DFT results

GGA-PBEsol predicts that Mg4Pt3AuAlGa (P1) has a DOS near E_F (about ±0.4 eV) of 0.314 states/eV per atom, a shear modulus (VRH average) of 45.10 GPa, an E_Hill of 118.3 GPa, a highest Gamma-point phonon wavenumber of the calculated cell of 408.9 cm^-1, a formation energy referenced to the C2 phases of Mg4Pt3AuGa2 and Mg4Pt3AuAl2 of -0.737 meV/atom and a Poisson's ratio ν_H in the Hill approximation of 0.311.
GGA-PBEsol gives fct PtFe a DOS near E_F (about ±0.4 eV) of 0.777 states/eV per atom, a spin polarization around the Fermi energy of -28.12 % and a largest local spin magnetic moment μ_spin of 2.878 Bohr magnetons. In the lab, PtFe (P4/mmm) shows an ordered moment of 2.8 μB (for Fe, by neutron diffraction, on a bulk sample).
WC gives the La-Y-Nb-Ru compound LaYNb4Ru6 (I4/mmm) a DOS near E_F (about ±0.4 eV) of 0.733 states/eV per atom.
r²SCAN-L gives AlGa3N2Sb2 (Cmm2) a DOS near E_F (about ±0.4 eV) of 0.243 states/eV per atom.
HSE06+D3(BJ) predicts that V4Se3S5 (Cm) has a DOS near E_F (about ±0.4 eV) of 0.156 states/eV per atom, a spin polarization around the Fermi energy of 67.72 % and a largest local spin magnetic moment μ_spin of 1.296 Bohr magnetons.
HISS gives the Mo-W-Au compound MoWAu10 (C2/m) a DOS near E_F (about ±0.4 eV) of 0.275 states/eV per atom, a spin polarization around the Fermi energy of 6.48 % and a largest local spin magnetic moment μ_spin of 3.275 Bohr magnetons.
GGA-PBEsol predicts that copper aluminum gallium oxide (Cu2AlGa3O8) (R-3m) has a DOS near E_F (about ±0.4 eV) of 0.481 states/eV per atom, a spin polarization around the Fermi energy of -69.02 %, a shear modulus (VRH average) of 50.52 GPa, an E_Hill of 139.0 GPa, a highest Gamma-point phonon wavenumber of the calculated cell of 668.2 cm^-1 and a largest local spin magnetic moment μ_spin of 0.618 Bohr magnetons.
r²SCAN gives VNi (P2/m) (on the lattice of VRh) a DOS near E_F (about ±0.4 eV) of 1.324 states/eV per atom and a highest Gamma-point phonon wavenumber of the calculated cell of 231.0 cm^-1.
GGA-PBEsol gives the Ba-Mg-Pd-Cd compound BaMgPdCd (Cm) a DOS near E_F (about ±0.4 eV) of 0.556 states/eV per atom and a highest Gamma-point phonon wavenumber of the calculated cell of 261.0 cm^-1.
OFR2 gives yttrium lutetium scandium oxide (Y6LuScO2) (Fm-3m) a DOS near E_F (about ±0.4 eV) of 1.156 states/eV per atom and a formation energy referenced to the Pm-3m phases of Y3ScO and Y3LuO of 1.054 meV/atom.
r²SCAN predicts that ZrTi2ZnIn2 (I4/mmm) has a DOS near E_F (about ±0.4 eV) of 0.805 states/eV per atom, a highest Gamma-point phonon wavenumber of the calculated cell of 256.6 cm^-1 and a formation energy referenced to the P4/mmm phases of Zr3ZnIn2 and Ti3ZnIn2 of 9.464 meV/atom.
HSE06 predicts that CuRuCo4Ni4 (P2/m) (remark: doubtful: the cell isn't fully relaxed) has a DOS near E_F (about ±0.4 eV) of 0.306 states/eV per atom, a spin polarization around the Fermi energy of -25.97 %, a largest local spin magnetic moment μ_spin of 2.190 Bohr magnetons and a formation energy referenced to the R-3m phases of RuCo2Ni2 and CuCo2Ni2 of 12.09 meV/atom.
TPSS gives Mg3Hf3NiPd5 (Cmm2) (at 4 GPa) a DOS near E_F (about ±0.4 eV) of 0.612 states/eV per atom.
GGA-PBEsol predicts that strontium platinum oxide (SrPt4O8) (R-3m) has a DOS near E_F (about ±0.4 eV) of 0.696 states/eV per atom.
HISS gives Na2NiPd2 (C2/m) a DOS near E_F (about ±0.4 eV) of 0.188 states/eV per atom, a spin polarization around the Fermi energy of -3.15 % and a largest local spin magnetic moment μ_spin of 0.999 Bohr magnetons.
BEEF-vdW predicts that In5GaAs3Bi3 (P3m1) has a DOS near E_F (about ±0.4 eV) of 0.130 states/eV per atom.
GGA-PBEsol predicts that titanium molybdenum zirconium nitride (TiMo2Zr6N3) (C2/m) has a DOS near E_F (about ±0.4 eV) of 0.690 states/eV per atom, a shear modulus (VRH average) of 63.02 GPa, an E_Hill of 167.2 GPa, a highest Gamma-point phonon wavenumber of the calculated cell of 751.5 cm^-1, a formation energy referenced to the Immm phases of MoZr2N and TiZr2N of -19.98 meV/atom and a Poisson's ratio ν_H in the Hill approximation of 0.327.
WC predicts that the Zr-Cu-Ag-Ga compound Zr8CuAgGa2 (P422) has a DOS near E_F (about ±0.4 eV) of 1.153 states/eV per atom.
GGA-PBEsol gives the Mn-W-V compound Mn3WV8 (P-4m2) a DOS near E_F (about ±0.4 eV) of 0.928 states/eV per atom, a spin polarization around the Fermi energy of 28.47 %, a shear modulus (VRH average) of 73.29 GPa, an E_Hill of 194.5 GPa, a highest Gamma-point phonon wavenumber of the calculated cell of 461.4 cm^-1 and a largest local spin magnetic moment μ_spin of 2.358 Bohr magnetons.
N12 predicts that the Ta-Nb-Mo-Rh compound TaNb2Mo2Rh (I4mm) (pressure: 4 GPa) has a DOS near E_F (about ±0.4 eV) of 0.707 states/eV per atom.
r²SCAN-L gives calcium zinc silicide (CaZn2Si2) (I4/mmm) a DOS near E_F (about ±0.4 eV) of 0.199 states/eV per atom.
HSEsol predicts that the Sc-Os-Ru-Au compound Sc3OsRuAu (I4/mmm) has a DOS near E_F (about ±0.4 eV) of 0.308 states/eV per atom, a highest Gamma-point phonon wavenumber of the calculated cell of 337.4 cm^-1 and a formation energy referenced to the P4/mmm phases of Sc3Ru2Au and Sc3Os2Au of -1.558 meV/atom.
r²SCAN+SOC predicts that lead germanide (PbGe5) (P6_3mc) has a DOS near E_F (about ±0.4 eV) of 0.146 states/eV per atom.
r²SCAN+SOC predicts that platinum zinc boride (Pt2ZnB) (Imma) has a DOS near E_F (about ±0.4 eV) of 0.248 states/eV per atom.